First-principles data

formula, symmetry, case, functional, remark, result, measured
TiSi2C3, P3m1, at 5 GPa, LDA, -, calculated VBM–CBM gap 0.92 eV, -
Hg2Be3S5, R3m, -, r2SCAN, -, lowest optical-branch frequency at the BZ center (negative for an imaginary mode) 24.48 cm⁻¹, -
In7As2Sb5, R3m, -, r²SCAN+D3(BJ)-ATM, -, ΔHf -0.24 eV/atom, -
ordered CaZnSi0.5Ge0.5, P-6m2, -, WC, -, electronic DOS in a window of about ±0.2 eV centered on the Fermi energy 0.217 states/eV per atom, -
C40 CrSi2, P6222, -3.6% uniaxial strain along [0001], r2SCAN, -, mean transverse strain ε_trans 0.859 %, -
TaZrCGe, P-6m2, -, r²SCAN+SOC, -, electronic DOS in a window of about ±0.2 eV centered on the Fermi energy 0.493 states/eV per atom, -
FePtF6, R-3, on the lattice of CuPtF6, r2SCAN, -, magnetic moment 0.50 Bohr magnetons per atom, -
SrLaPd2P2, P-3m1, -, SCAN, doubtful: it includes the strain energy of another functional's geometry, ΔHf -1.31 eV/atom, -
Zn2HgBiI3, Pm, -, PET-OMAD-S (machine-learned potential), doubtful: it relaxed to a cell whose proportions differ from the given one's by over 8%, ΔHf -0.33 eV/atom, -
ordered Si0.75Ge0.25C, P-43m, -, PET-OMAD-S+D3(BJ) (machine-learned potential), -, mean atomic volume 10.5 Å^3/atom, -
Y2Fe4Si3Ge, Amm2, +1.2% biaxial strain in the (001) plane, PBEsol, -, lowest optical-branch frequency at the BZ center (negative for an imaginary mode) 117.3 cm⁻¹, -
Sn3CSi6, Cm, -, PET-OMAD-S (machine-learned potential), -, bulk elastic modulus 79 GPa, -
K2CaGe2S4, C2/m, -, AM05, -, ΔHf -1.14 eV/atom, -
Na2AsF5, I4mm, -, PET-MAD-S 1.6 (machine-learned potential), -, mean atomic volume 13.2 Å^3/atom, -
TiV2S4Se2, P-3m1, -, r²SCAN+rVV10, -, lowest optical-branch frequency at the BZ center (negative for an imaginary mode) 26.96 cm⁻¹, -
CaMgPH, P4/nmm, -, LDA (VWN), -, electron effective mass m* 0.39 m0, -
WMnFeAl, F-43m, -, LDA, without LO-TO splitting, ω_max(Γ) 365 cm⁻¹, -
ordered Mg0.8Zn0.2O, I4/mmm, at 12 GPa, rigid-ion Morse (force field), -, mean atomic volume 8.9 Å^3/atom, -
HfZr5N6, P-6m2, -, LDA, -, electronic DOS in a window of about ±0.4 eV centered on the Fermi energy 0.273 states/eV per atom, -
Fe7Ni, Im-3m, -, HSEsol, -, mean atomic volume 11.6 Å^3/atom, -
Hf2PdSi2, Immm, -, r2SCAN, -, first-shell Si bond distance (max.) 2.424 Å, -
BaLaGa2Ge2, P-3m1, -, r²SCAN+D3(BJ), -, calculated VBM–CBM gap 0.00 eV, -
BaEu3Zn2, P4mm, -, r2SCAN, -, electronic DOS in a window of about ±0.2 eV centered on the Fermi energy 1.094 states/eV per atom; spin polarization near the Fermi level 12.77 %; polycrystalline shear modulus in the Voigt-Reuss-Hill approximation 13.93 GPa; Hill-averaged Young's modulus 33.48 GPa; single-crystal elastic constant C11 39.86 GPa; single-crystal elastic constant C12 12.40 GPa, -
SrSn2S3, I4/mmm, -, r2SCAN, "doubtful: the k-mesh, or the interpolation on it, may be too coarse", energy at which optical absorption first reaches 10 per micrometre 1.379 eV, -
Mn3Si, Pm-3m, -, HSE06, doubtful, bulk elastic modulus 72 GPa, -
Al2AuZn3, R-3m, -, r2SCAN, -, ΔHf 0.05 eV/atom, -
ordered Hf0.25Zr0.25Ti0.5Si, Pm, -, r2SCAN, -, electron-phonon coupling strength λ 0.137; average distance an electron travels between collisions at 300 K 15.29 nm, -
LaSF, P6_3/mmc, -, r2SCAN, -, density 5.355 g/cc; average nearest-neighbor distance 2.640 Å; a 4.175 Å; c 7.806 Å; average distance from the S site to its 12 nearest neighbors 3.101 Å, "LaSF (tetragonal PbFCl type, P4/nmm): density 5.54 g/cm³ (298 K, directly measured, not X-ray)"
ordered In0.2Al0.8N, Imm2, -, PBEsol, doubtful, harmonic average of the effective mass of holes over crystal directions 1.084 m0, -
SrAuLiSi2, I-4m2, -, HSE06, -, ΔHf -0.47 eV/atom, -
FeSnSi, I4/mmm, -, PBEsol, -, mean atomic volume 15.2 Å^3/atom, -
rock-salt SrO, Fm-3m, "(110) biaxial strain, ε = +1.2%", PBEsol, -, mean atomic volume 17.2 Å^3/atom, unstrained SrO (Fm-3m): volume 17.01 Å³/atom (diffraction)